In experiments on GeFe2O4 (Fd-3m), the volume is 10.63 Å³/atom (diffraction). According to PBEsol, spinel GeFe2O4 has a cell volume per atom of 10.4 Å3/atom.
According to PET-OMat-S+D3(BJ) (machine-learned potential), ScGa6As7 (R3m) has a cell volume per atom of 23.6 Å3/atom.
According to r2SCAN, Cs4CdAs2 (R-3m) has a cell volume per atom of 48.5 Å3/atom.
According to MACE-MPA-0 (machine-learned potential), Fe3Pt2Ni5 (P3m1) has a cell volume per atom of 12.6 Å3/atom.
According to PBEsol, K4RuO4 (C2/m) has a cell volume per atom of 18.6 Å3/atom.
According to EAM (force field), NiCuPt (Imma) (at 4.5 GPa) has a cell volume per atom of 11.8 Å3/atom.
According to SevenNet-l3i5 (machine-learned potential), V4CrCo3 (P4/mmm) ((001) plane strained biaxially by -2%) has a cell volume per atom of 12.1 Å3/atom.
According to PET-MAD-S 1.6 (machine-learned potential), Li5HF4 (C2/m) has a cell volume per atom of 8.0 Å3/atom.
Experiment gives C14H8S2 (P21/c) a volume of 11.02 Å³/atom (123 K, diffraction). At the r2SCAN+D3(BJ) level, C14H8S2 (P21/c) shows a cell volume per atom of 10.8 Å3/atom.
According to r2SCAN, Hf3SnO8 (R-3m) has a cell volume per atom of 10.7 Å3/atom.
At the SevenNet-l3i5 (machine-learned potential) level, Co4Ni4N (I4/mmm) shows a cell volume per atom of 10.4 Å3/atom.
According to r2SCAN, Mo4Mn5CrCo2 (C2/m) has a cell volume per atom of 12.1 Å3/atom.
At the MACE-MPA-0 (machine-learned potential) level, Co2Ag3Al3 (P4/mmm) (under an applied pressure of 2.5 GPa) shows a cell volume per atom of 14.3 Å3/atom.
At the PBEsol level, CaNa2I4 (C2/m) shows a cell volume per atom of 36.2 Å3/atom.
At the PBEsol level, Ta2NbRu3 (P4/mmm) (under an applied pressure of 10 GPa) shows a cell volume per atom of 15.0 Å3/atom.
According to rigid-ion Morse (force field), magnesium orthotitanate (Mg2TiO4) (Imma) has a cell volume per atom of 11.0 Å3/atom.
According to PET-MAD-S 1.6+D3(BJ) (machine-learned potential), Li4HF3 (Pm-3m) (+1.5% uniaxial deformation along [111]) has a cell volume per atom of 7.9 Å3/atom.
In experiments on CrSi2 (P6222), the volume is 12.02 Å³/atom (diffraction). According to WC, C40 chromium disilicide has a cell volume per atom of 11.7 Å3/atom.
At the HSE03+SOC level, BaCuSO (Pmmm) (+1.5% uniaxial deformation along [001]) shows a cell volume per atom of 20.2 Å3/atom.
According to r2SCAN+rVV10, VCrC (P-31m) has a cell volume per atom of 10.2 Å3/atom.
According to HSEsol, CoNi (Pnma) (remark: doubtful: it relaxed to a cell whose proportions differ from the given one's by over 8%) has a cell volume per atom of 10.8 Å3/atom.
According to PBEsol, Mo3Co2NiSi3 (P3m1) (+2% uniaxial strain along [1-100]) has a cell volume per atom of 14.0 Å3/atom.
At the PBEsol level, Ir8Ge (I4/mmm) ((110) plane strained biaxially by +1%) shows a cell volume per atom of 14.3 Å3/atom.
In experiments on CO2 (Pa-3) at ambient pressure, the volume is 14.82 Å³/atom (150 K, diffraction). According to r2SCAN+D3(BJ), carbon dioxide (CO2) (P4_2/mnm) (under an applied pressure of 1 GPa) has a cell volume per atom of 12.9 Å3/atom.